Computed values

AlGaO₃ (No. 161), uniaxial strain ε = +3% along [0001] by PBEsol -> lattice parameter along the a axis 4.862 Å, c 13.60 Å, crystallographic density D_x 5.179 g/cm^3, average nearest-neighbor distance 1.893 Å, shortest Ga–neighbor distance in the first coordination shell 1.923 Å, longest Ga–X distance (X = first-shell neighbor) 2.103 Å
AlCo₂Ti (No. 123), uniaxial strain ε = -2.4% along [001] by PBEsol -> lattice parameter along the a axis 2.951 Å, c 5.474 Å, crystallographic density D_x 6.712 g/cm^3, average nearest-neighbor distance 2.495 Å, shortest Ti–neighbor distance in the first coordination shell 2.495 Å, longest Ti–X distance (X = first-shell neighbor) 2.951 Å
KO₃Br (No. 160) by PBEsol -> lattice parameter along the a axis 5.927 Å, c 8.206 Å, crystallographic density D_x 3.333 g/cm^3, average nearest-neighbor distance 1.915 Å; vs experiment: a = 6.011, c = 8.152 Å, density 3.27 g/cm³
chalcopyrite GaAgSe₂ by PBEsol -> lattice parameter along the a axis 5.924 Å, c 11.15 Å, crystallographic density D_x 5.696 g/cm^3, average nearest-neighbor distance 2.477 Å, shortest Ag–neighbor distance in the first coordination shell 2.600 Å, longest Ag–X distance (X = first-shell neighbor) 2.600 Å; vs experiment: a = 5.973, c = 10.88 Å (chalcopyrite), density 5.84 g/cm³ (chalcopyrite, X-ray)
CsFeTiO4 (Imm2) by PBE+U -> lattice parameter along the a axis 5.949 Å, unit cell dimension b 9.248 Å, c 10.48 Å
VTaS₅ (No. 107), 4 GPa by PBEsol -> lattice parameter along the a axis 6.252 Å, c 10.30 Å, crystallographic density D_x 3.233 g/cm^3, average nearest-neighbor distance 2.169 Å, shortest S–neighbor distance in the first coordination shell 2.100 Å, longest S–X distance (X = first-shell neighbor) 2.307 Å
InAlN2 (Pmn21) by PBEsol -> lattice parameter along the a axis 3.298 Å, unit cell dimension b 5.838 Å, c 5.295 Å, crystallographic density D_x 5.532 g/cm^3, average nearest-neighbor distance 1.951 Å
Al₆NbTi (No. 12) by PBEsol -> lattice parameter along the a axis 9.391 Å, unit cell dimension b 3.815 Å, c 7.637 Å, crystallographic density D_x 4.023 g/cm^3, average nearest-neighbor distance 2.695 Å, cell angle beta (conventional cell) 114.1 °
Sn₄S₅Se₃ (No. 156), (0001) in-plane biaxial strain of +1.6% by PBE+D3(BJ) -> lattice parameter along the a axis 3.789 Å, c 23.31 Å, crystallographic density D_x 4.997 g/cm^3, average nearest-neighbor distance 2.643 Å, shortest Se–neighbor distance in the first coordination shell 2.710 Å, longest Se–X distance (X = first-shell neighbor) 2.717 Å
GaAlN2 (P3m1) by PBEsol -> lattice parameter along the a axis 3.146 Å, c 5.096 Å, crystallographic density D_x 4.741 g/cm^3, average nearest-neighbor distance 1.909 Å
GaCuSSe (No. 9), 4 GPa by PBEsol -> lattice parameter along the a axis 7.561 Å, unit cell dimension b 7.561 Å, c 6.488 Å, crystallographic density D_x 5.354 g/cm^3, average nearest-neighbor distance 2.267 Å, longest Ga–X distance (X = first-shell neighbor) 2.388 Å
Fe₃Tl₂Na₄O₆ (No. 15) by PBE+U -> lattice parameter along the a axis 12.58 Å, unit cell dimension b 13.49 Å, c 6.450 Å, cell angle beta (conventional cell) 119.1 °
GeBiSbS4, sheet by LDA -> lattice parameter along the a axis 3.823 Å, average nearest-neighbor distance 2.642 Å, z_max − z_min of the atomic positions 9.811 Å, shortest S–neighbor distance in the first coordination shell 2.478 Å, longest S–X distance (X = first-shell neighbor) 2.956 Å
NbTiH₄ (No. 166) by PBEsol -> lattice parameter along the a axis 3.147 Å, c 15.41 Å, crystallographic density D_x 5.457 g/cm^3, average nearest-neighbor distance 1.906 Å
Cu₃Ag₂ (No. 166) by PBEsol -> lattice parameter along the a axis 2.718 Å, c 32.06 Å, crystallographic density D_x 9.870 g/cm^3, average nearest-neighbor distance 2.570 Å
SnVS₄ (No. 164) by PBE+D3(BJ) -> lattice parameter along the a axis 3.476 Å, c 11.24 Å, crystallographic density D_x 4.204 g/cm^3, average nearest-neighbor distance 2.471 Å, shortest V–neighbor distance in the first coordination shell 2.412 Å, longest V–X distance (X = first-shell neighbor) 2.412 Å
1T-PtTe₂ by PBE+D3(BJ) -> lattice parameter along the a axis 4.044 Å, c 5.080 Å, crystallographic density D_x 10.39 g/cm^3, average nearest-neighbor distance 2.700 Å; vs experiment: a = 4.025, c = 5.224 Å (trigonal 1T (CdI2 type), single crystal, X-ray diffraction), density 10.16 g/cm³ (moncheite)
tetragonal TiBaO₃ by PBEsol -> lattice parameter along the a axis 3.957 Å, c 4.049 Å, crystallographic density D_x 6.109 g/cm^3, average nearest-neighbor distance 2.084 Å, shortest Ti nearest-neighbor distance 1.838 Å; vs experiment: a = 4, c = 4.017 Å (diffraction), density 6.02 g/cm³ (perovskite)
ScNiF5 (Cmcm) by PBE+U -> lattice parameter along the a axis 3.819 Å, unit cell dimension b 10.29 Å, c 10.08 Å
Ni₂BaAs₂ (No. 12), (001) in-plane biaxial strain of +1.2% by PBEsol -> lattice parameter along the a axis 12.24 Å, unit cell dimension b 4.162 Å, c 4.104 Å, crystallographic density D_x 6.815 g/cm^3, average nearest-neighbor distance 2.531 Å, shortest Ba–neighbor distance in the first coordination shell 3.388 Å
TiNbB4 (P6/mmm) by r²SCAN -> lattice parameter along the a axis 3.065 Å, c 6.537 Å, crystallographic density D_x 5.747 g/cm^3, average nearest-neighbor distance 1.983 Å
geikielite (TiMgO₃) (No. 148), (0001) in-plane biaxial strain of +1% by PBE -> lattice parameter along the a axis 5.147 Å, c 13.94 Å, crystallographic density D_x 3.745 g/cm^3, average nearest-neighbor distance 1.922 Å, shortest Ti–neighbor distance in the first coordination shell 1.882 Å, longest Ti–X distance (X = first-shell neighbor) 1.882 Å; vs experiment: unstrained TiMgO3 (geikielite, R-3): density 3.976 g/cm³ (single crystal, natural mineral, may contain a little Fe, specific gravity); unstrained TiMgO3 (ilmenite, R-3): a = 5.052, c = 13.893 Å (298 K)
Mo₃Ti₂HfN₆ (No. 156) by r²SCAN -> lattice parameter along the a axis 2.910 Å, c 16.72 Å, crystallographic density D_x 8.753 g/cm^3, average nearest-neighbor distance 2.164 Å
Mo₂WTaP₄ (No. 38) by r²SCAN -> lattice parameter along the a axis 3.247 Å, unit cell dimension b 6.434 Å, c 11.32 Å, crystallographic density D_x 9.561 g/cm^3, average nearest-neighbor distance 2.461 Å
MoHfCN (No. 156) by LDA -> lattice parameter along the a axis 2.953 Å, c 5.699 Å, crystallographic density D_x 11.59 g/cm^3, average nearest-neighbor distance 2.186 Å
PbSiSe3 (R3m) by rev-vdW-DF2 -> lattice parameter along the a axis 3.663 Å, c 32.62 Å, crystallographic density D_x 6.205 g/cm^3, average nearest-neighbor distance 2.634 Å
Ag3SbAs2Cl2 (Fmm2), at 3 GPa by PBEsol -> lattice parameter along the a axis 9.489 Å, unit cell dimension b 10.47 Å, c 6.304 Å, crystallographic density D_x 7.067 g/cm^3, average nearest-neighbor distance 2.618 Å, average first-shell bond length around the Ag site 2.810 Å
Mo₂NbCN₂ (No. 187), (11-20) in-plane biaxial strain of +1% by PBEsol -> lattice parameter along the a axis 2.913 Å, c 8.531 Å, crystallographic density D_x 8.672 g/cm^3, average nearest-neighbor distance 2.187 Å, shortest Mo–neighbor distance in the first coordination shell 2.180 Å, longest Mo–X distance (X = first-shell neighbor) 2.193 Å
Al₆NiCoRu (No. 164) by PBEsol -> lattice parameter along the a axis 4.020 Å, c 19.73 Å, crystallographic density D_x 4.577 g/cm^3, average nearest-neighbor distance 2.439 Å, shortest Ru–neighbor distance in the first coordination shell 2.477 Å, longest Ru–X distance (X = first-shell neighbor) 2.550 Å
VTaN₂ (No. 187) by PBEsol -> lattice parameter along the a axis 2.837 Å, c 5.490 Å, crystallographic density D_x 11.28 g/cm^3, average nearest-neighbor distance 2.112 Å
In₂Pd₃Ni₃ (No. 160), 3 GPa by r²SCAN -> lattice parameter along the a axis 4.312 Å, c 21.24 Å, crystallographic density D_x 10.56 g/cm^3, average nearest-neighbor distance 2.549 Å, Pd-site bond length averaged over the 8 nearest neighbours 2.690 Å
Hf₄CN₃ (No. 221) by PBEsol -> lattice parameter along the a axis 4.519 Å, crystallographic density D_x 13.82 g/cm^3, average nearest-neighbor distance 2.260 Å